DFT results

HgLi₄Na₂Pb (P4/mmm), +0.8% biaxial strain in the (001) plane
functional: PBEsol
V/N: 21 Å^3/atom

CuSSeTl (Pmm2)
functional: PET-MAD-S 1.6 (machine-learned potential)
V/N: 24 Å^3/atom

AgCuAl (P3m1), -1.2% uniaxial strain along [0001]
functional: EAM (force field)
V/N: 15 Å^3/atom

AgNaSe (P4/nmm), +0.75% biaxial strain in the (001) plane
functional: PBE+D3(BJ)
V/N: 21 Å^3/atom

AgCu₂Ge (Pm), -4.5% uniaxial strain along [010]
functional: PBE
V/N: 15 Å^3/atom

CdI2-type magnesium bromide (P3̄m1)
functional: LDA
V/N: 25 Å^3/atom

antifluorite lithium oxide
functional: PBE+D3(BJ)
V/N: 8 Å^3/atom
measured: volume 8.18 Å³/atom (diffraction)

ReRu₂Si₂Y (Cmmm), +1% uniaxial strain along [100]
functional: SevenNet-0 (machine-learned potential)
V/N: 16 Å^3/atom

ordered In₀.₅Ga₀.₅P₀.₅As₀.₅ (P3m1), -1.2% biaxial strain in the (0001) plane
functional: LDA
V/N: 23 Å^3/atom

4H-germanium, -1.2% biaxial strain in the (0001) plane
functional: PBE
V/N: 24 Å^3/atom
measured: unstrained Ge (Fd-3m): volume 22.63 Å³/atom (298 K, diffraction)

hexagonal sodium bismuthide (P6₃/mmc)
functional: MACE-MPA-0 (machine-learned potential)
V/N: 32 Å^3/atom

Li₃Ni₂O₆Sb (C2/m), C2/m order with 67% unlike pairs
functional: PBE
V/N: 10 Å^3/atom
measured: Li3Ni2O6Sb (C2/m): volume 9.40 Å³/atom (298 K, diffraction)

ordered Ga₂Sb₀.₅P₁.₅As (Cm), +1% biaxial strain in the (001) plane
functional: SevenNet-0 (machine-learned potential)
remark: doubtful: it relaxed to a cell whose proportions differ from the given one's by over 8%
V/N: 23 Å^3/atom

Al₂CTe (R3m), -1% uniaxial strain along [1-100]
functional: PBE
V/N: 20 Å^3/atom

TaGe (F-43m)
functional: PBE
V/N: 25 Å^3/atom

Al₅AuCu₄ (Cm)
functional: PET-OMat-S (machine-learned potential)
V/N: 15 Å^3/atom

zinc blende cadmium sulfide, -1.5% uniaxial strain along [001]
functional: PW91
V/N: 26 Å^3/atom
measured: unstrained CdS (F-43m): volume 24.81 Å³/atom (diffraction)

ordered Ge₀.₃Si₀.₇ (Cm), -1.2% uniaxial strain along [100]
functional: PBE
V/N: 21 Å^3/atom

cobalt(II) selenide (P6₃/mmc)
functional: PBEsol
V/N: 14 Å^3/atom
measured: volume 15.12 Å³/atom (diffraction)

Mo₂Ta (P3̄m1)
functional: PBE
V/N: 17 Å^3/atom

klockmannite CuSe (P63/mmc), at 3 GPa
functional: PBEsol
V/N: 19 Å^3/atom
measured: CuSe (P63/mmc) at ambient pressure: volume 19.31 Å³/atom (diffraction)

hexagonal close-packed thallium
functional: SevenNet-l3i5 (machine-learned potential)
V/N: 31 Å^3/atom
measured: volume 28.04 Å³/atom (5 K, diffraction)

CsMoO₃ (Pm3̄m)
functional: PBE
V/N: 14 Å^3/atom

indium antimonide
functional: PET-MAD-S 1.6+D3(BJ) (machine-learned potential)
V/N: 34 Å^3/atom
measured: volume 34.12 Å³/atom (diffraction)